Tl3SCl (#12) by r2SCAN+rVV10 -> atomic volume 29.8 Å3/atom
YScGe (P4/nmm) by PBEsol -> atomic volume 22.4 Å3/atom
Sr2Sb2O2S3 (C2/m), +1.2% biaxial strain in the (001) plane by PBEsol+D3 -> atomic volume 21.2 Å3/atom
Cd3MgSe4 (R3m) by PBEsol -> atomic volume 27.6 Å3/atom
Hg3Sc6CdMg2 (#65) by HSE06 -> atomic volume 22.0 Å3/atom
CdBiSbF8 (Cm) by r2SCAN+D3(BJ) -> atomic volume 15.3 Å3/atom
In2Ge2Te7 (#227) by HSE06 -> atomic volume 31.5 Å3/atom
MoVSe2Te2 (P3m1) by SCAN+rVV10 -> atomic volume 23.0 Å3/atom
TaTi3C2N2 (P3m1) by r2SCAN -> atomic volume 10.6 Å3/atom
Zn7SeS5Te (#8) by r2SCAN+D3(BJ)-ATM -> atomic volume 20.9 Å3/atom
Pd3W (#69) by vdW-DF3-opt1 -> atomic volume 14.7 Å3/atom
In2SiS (#122) by r2SCAN -> atomic volume 27.2 Å3/atom
BaCaZn2In2 (P-3m1) by PBEsol -> atomic volume 26.3 Å3/atom
AlMoB MAB phase by r2SCAN -> atomic volume 11.6 Å3/atom; vs observed: volume = 11.61 Å³/atom (diffraction)
OsV2 (#164) by LDA -> atomic volume 12.9 Å3/atom
Al8Ni3Co (#221) by r2SCAN -> atomic volume 14.9 Å3/atom
Ga2Al3InN6 (#8), -3% biaxial strain parallel to (001) by r2SCAN -> atomic volume 11.0 Å3/atom
chalcopyrite MgSiN2 (I-42d), at 5 GPa by PET-MAD-S 1.6+D3(BJ) (machine-learned potential) -> atomic volume 10.2 Å3/atom
NiCuLaGe2 (#119) by PBEsol -> atomic volume 17.2 Å3/atom
AgScS2 (#156) by LDA -> atomic volume 19.4 Å3/atom
Mo2P3 (#187), +2.25% biaxial strain parallel to (0001) by r2SCAN -> atomic volume 16.1 Å3/atom
FeSbO4 (ferric antimonate) (#65) by PBEsol (remark: doubtful: it relaxed to a cell whose proportions differ from the given one's by over 8%) -> atomic volume 11.2 Å3/atom
AuPd2La (#123) by PET-OMAD-S (machine-learned potential) -> atomic volume 19.1 Å3/atom
PtMo3Nb4 (#47), +4.5% biaxial strain parallel to (001) by PBEsol -> atomic volume 17.0 Å3/atom
Al3PtNb2 (#194) by PET-OMat-S (machine-learned potential) -> atomic volume 15.9 Å3/atom
ordered NaGa0.5Al0.5O2 (#82) by LDA -> atomic volume 12.1 Å3/atom
PbSnSeTe (P2/m) by r2SCAN -> atomic volume 30.9 Å3/atom
CuLuSi (#194) by HSE12s+SOC -> atomic volume 17.8 Å3/atom; vs observed: volume = 17.33 Å³/atom (diffraction)
ZrSrTeO6 (#149) by r2SCAN -> atomic volume 14.9 Å3/atom
wurtzite indium monophosphide (#186) by CHGNet 0.3.0 (machine-learned potential) -> atomic volume 26.4 Å3/atom; vs observed: InP (F-43m): volume = 25.27 Å³/atom (diffraction)
hexagonal cadmium monosulfide by r2SCAN -> atomic volume 25.4 Å3/atom; vs observed: volume = 25.12 Å³/atom (diffraction)
PbCaSr2Te4 (#10), +1.5% axial strain in the [001] direction by BEEF-vdW -> atomic volume 37.3 Å3/atom